DFT results

* Ga2O3 (#160): DFT-PBEsol transverse speed of sound in a polycrystal 3.563 km/s, elastic Debye temperature 547.1 K [measured: Ga2O3 (C2/m): Debye temperature 562 K (single crystal, from elastic constants measured by resonant ultrasound spectroscopy)]
* BaMnSb (P4/nmm): DFT (r2SCAN) (remark: not the ground state) transverse speed of sound in a polycrystal 1.859 km/s, elastic Debye temperature 198.1 K
* CuAuAl2O4 (#187), m/n superlattice, m = 1, n = 1: DFT-PBEsol transverse speed of sound in a polycrystal 3.242 km/s, elastic Debye temperature 493.2 K
* Sr2Au2AsPO8 (#38): hybrid DFT (HSE06) transverse speed of sound in a polycrystal 2.204 km/s, elastic Debye temperature 299.9 K
* Co4CdInGe4 (#12): DFT-PBEsol transverse speed of sound in a polycrystal 2.286 km/s, elastic Debye temperature 311.8 K
* VWRhAg (Pmmm): HSE12 transverse speed of sound in a polycrystal 2.898 km/s, elastic Debye temperature 395.8 K
* Ti4AlAg3 (#139): EAM (force field) transverse speed of sound in a polycrystal 2.038 km/s, elastic Debye temperature 262.8 K
* Ga4PAs2Sb (#82): DFT-PBEsol transverse speed of sound in a polycrystal 2.831 km/s, elastic Debye temperature 327.3 K
* Sc2AlGaN4 (#12): hybrid DFT (HSE06) transverse speed of sound in a polycrystal 5.302 km/s, elastic Debye temperature 812.7 K
* Ga4P2AsSb (P-42m): DFT (r2SCAN) transverse speed of sound in a polycrystal 3.104 km/s, elastic Debye temperature 361.0 K
* Ag2SiTe3 (#36): DFT-PBEsol transverse speed of sound in a polycrystal 1.625 km/s, elastic Debye temperature 176.4 K
* Sr6SiGeO2 (Imm2): MACE-MPA-0+D3(BJ) (machine-learned potential) transverse speed of sound in a polycrystal 2.546 km/s, elastic Debye temperature 289.7 K